First-principles data

tungsten monocarbide (P63/mmc) by PET-MAD-S 1.6 (machine-learned potential) => elastic Debye temperature θ_D 631.3 K; vs measured: WC (P-6m2): Debye temperature = 621 K (calorimetric, per gram-atom basis, average or preferred value, low-temperature heat capacity)
ScGeBiTe4, two-dimensional structure, in-plane strain: +1.5%, biaxial by mTASK (remark: doubtful) => ionisation energy 6.08 eV
L12 SnNi3, -0.5% (001) biaxial strain by OFR2 => average volume per atom 12.4 Å^3/atom; vs measured: unstrained SnNi3 (Pm-3m): volume = 13.03 Å³/atom (diffraction)
Ni2CuAl4 (R-3m) by hybrid DFT (HSE06) (remark: doubtful: it includes the strain energy of another functional's geometry) => formation energy from the elements -0.27 eV per atom
PtZrSi (Pnma), +2.4% uniaxial strain parallel to [100] by optPBE-vdW => strain energy 5.612 meV/atom, applied uniaxial stress (σ > 0 for tension) 4.391 GPa
TaNiF6 (Fm-3m) by MACE-MPA-0 (machine-learned potential) => average volume per atom 15.8 Å^3/atom
kesterite copper cadmium germanium selenide (I-4) by WC (remark: doubtful: it includes the strain energy of another functional's geometry) => formation energy from the elements -0.24 eV per atom
In2Al2PAsSb2 (Amm2) by MACE-MPA-0 (machine-learned potential) => formation energy from the elements -0.22 eV per atom
InHf2Ge (P4/mmm) by PET-OMat-S (machine-learned potential) => C11 169.2 GPa, C12 56.97 GPa, C13 70.79 GPa, C33 142.8 GPa, C44 41.98 GPa
AgLiCdSiSe4 (I-4) by DFT-PBEsol (remark: without LO-TO splitting) => highest-frequency Γ mode without LO–TO splitting 420 cm⁻¹
Sc5AsO4 (Immm) by DFT (r2SCAN) => formation energy from the elements -2.61 eV per atom
BiLaO3 (P-3m1) by DFT (r2SCAN) => formation energy from the elements -2.49 eV per atom
Ge3S5Se (R3) by sX-LDA => calculated bandgap 0.84 eV
Al2FeZr4O (P-3m1) by GAM => DOS within ~0.2 eV of E_F 0.761 states/eV per atom
UYO4 (I41/amd) by LDA (VWN) => maximum local spin moment 0.983 μB
IrCeGe3 (I4mm) by DFT-PBEsol => magnetic moment per atom 0.11 μ_B/atom
Au4TeSeS6 (P1) by HSE12 => calculated smallest direct gap 2.149 eV, optical transition energy (median) 4.910 eV
SnZr2 (P4/nmm) by DFT-PBEsol => formation energy from the elements -0.54 eV per atom
MgZnBa2 (Imm2) by DFT (r2SCAN) => average volume per atom 36.3 Å^3/atom
Zr4P3O (Cmmm) by SevenNet-l3i5 (machine-learned potential) => wavenumber of the lowest-lying optical phonon at the Brillouin zone centre (negative if imaginary) -156.8 cm⁻¹
Ru2FeAl (Fm-3m) by PBEsol+DMFT (remark: not the ground state) => maximum long-time d-shell magnetic moment in the paramagnetic phase 2.506 μB, max. d-shell μ_inst 2.763 μB
Mn2Ir4GaAl (P4/mmm) by DFT-PBEsol (remark: doubtful) => MAE (positive for easy axis) 0.038 meV/atom, magneto-crystalline anisotropy energy (MAE) per volume (positive values favour an easy axis) 0.451 MJ/m³
PtSnS4 (P2/c) by LAK => directional harmonic mean hole mass ⟨1/m_h*⟩⁻¹ 0.918 m_0
CdMgCa4P2As2 (Cm), +0.5% (001) biaxial strain by DFT (r2SCAN) => electron effective mass m* 0.39 m_0